DFT results

ZrTiNbN₃(112̄0) slab (P3m1, trigonal), t_film = 7.7 Å / DFT (r2SCAN) / theoretical band gap 0.00 eV
lithium gallium selenide (R3m, rhombohedral), neutral V_Se (next to 1 Ga and 3 Li), 28-atom supercell, elemental reference states / r2SCAN+D3(BJ) (remark: doubtful: it includes the strain energy of another functional's geometry) / formation energy 1.52 eV
InAlP2 (P3m1), neutral In vacancy (site 1 of 2), 32-atom cell / PBE+D4 / theoretical widest gap near the Fermi level 1.149 eV / theoretical gap between filled and empty levels 0.000 eV [experiment: Al0.5In0.5P (alloy, F-43m): smallest direct gap = 2.69 eV (film, 5 K)]
tin, (110) surface slab, thickness: approx. 10 Å / DFT (PBE) / lattice constant a 3.220 Å / lattice constant b 8.364 Å / mean distance to the nearest neighbour 3.006 Å / height between the outermost atoms 8.201 Å